* HfSn₃Se₈ (No. 121), biaxially strained by +1.5% in the (001) plane: DFT-PBE density of states within about 0.4 eV of the Fermi level 0.373 states/eV per atom, energy relative to the unstrained cell 4.005 meV/atom, mean in-plane stress, positive in tension 1.408 GPa
* HfTaAlC (P-3m1), +2.4% uniaxial strain along [0001], other dimensions held: PET-MAD-S 1.6 (machine-learned potential) energy relative to the unstrained cell 6.239 meV/atom, uniaxial stress, positive in tension 4.892 GPa
* ordered W₀.₇₅Mo₀.₂₅Se₀.₅Te₁.₅ (No. 6): rev-vdW-DF2 volume 25.7 Å³ per atom
* MoCuAl₁₀ (No. 148): PET-OMat-S (machine-learned potential) volume 15.7 Å³ per atom
* WAsI (P-6m2), at 1 GPa: PBE+D3(BJ) density of states within about 0.2 eV of the Fermi level 0.738 states/eV per atom
* InAlSe₃ (No. 12), uniaxial strain ε = +3% along [100]: SevenNet-0 (machine-learned potential) volume 25.2 Å³ per atom
* HfZrTi2O8 (I-4), +1% biaxial strain in the (001) plane: DFT-PBE strain normal to the (001) plane -0.767 %
* LaTaP₂Cl₂ (No. 166), at p = 2 GPa: HSE06+D3(BJ)-ATM computed band gap 0.23 eV
* TiSe2 (P63/mmc): rVV10 density 4.969 g/cm³, mean distance to the nearest neighbour 2.608 Å, lattice constant a 3.535 Å, lattice constant c 12.71 Å, mean distance from the Ti site to its 6 nearest neighbours 2.608 Å [expt.: TiSe2 (hexagonal, P-3m1): density = 5.26 g/cm³]
* delafossite LaCuO₂ (No. 166): revPBE+D3(BJ)+U (remark: without LO-TO splitting) highest zone-center phonon frequency 618 cm⁻¹ [expt.: highest zone-centre phonon = 652 cm⁻¹ (3-layer polytype, powder, Raman)]
* ordered Ta₀.₂₅Nb₀.₇₅As₀.₅P₀.₅ (No. 8), uniaxial strain ε = -0.8% along [010]: hybrid DFT (HSE06) computed band gap 0.00 eV
* Co₄GeTi (No. 187): DFT-PBE computed band gap 0.00 eV
* BaPbZrSnO₆ (No. 99): DFT-PBE computed band gap 2.14 eV
* WCo2Al (P4/mmm): DFT (r2SCAN) formation energy -0.19 eV per atom
* Li₃SbO₄ (No. 215): DFT-PBE (remark: without LO-TO splitting) highest zone-center phonon frequency 740 cm⁻¹
* Sr₂OsGeO₆ (No. 225): MACE-MPA-0 (machine-learned potential) volume 12.2 Å³ per atom
* ZrS₂, freestanding sheet: DFT-PBEsol electron affinity 5.41 eV
* Zr4S5Se3, sheet, +1.6% biaxial strain in its plane: GFN1-xTB (tight binding) computed band gap 0.83 eV
* Sn₄ZnTe₅ (No. 139): MACE-MPA-0 (machine-learned potential) lowest optical phonon at the zone centre (negative if imaginary) -89.09 cm⁻¹
* BaCaTi2O6 (Imm2): SevenNet-0 (machine-learned potential) lowest optical phonon at the zone centre (negative if imaginary) -100.1 cm⁻¹
* HfSeS (P-3m1), -1.5% biaxial strain in the (0001) plane: r2SCAN+rVV10 lowest optical phonon at the zone centre (negative if imaginary) 15.76 cm⁻¹
* Na₃BN₂ (No. 14), ε_biax = +1.6% in the (100) plane, all other strains zero: rev-vdW-DF2 hole mass (harmonic mean over directions) 3.429 m_e
* cubic Laves phase MgCu₂, at p = 10 GPa: DFT-PBE density of states within about 0.2 eV of the Fermi level 0.405 states/eV per atom
* cubic SrTiO₃, uniaxial strain ε = +0.5% along [111]: rigid-ion Morse (force field) (remark: without LO-TO splitting) highest zone-center phonon frequency 691 cm⁻¹ [expt.: unstrained SrTiO3 (cubic perovskite, Pm-3m): highest zone-centre phonon = 546.1 cm⁻¹ (single crystal, 300 K, FTIR reflectivity)]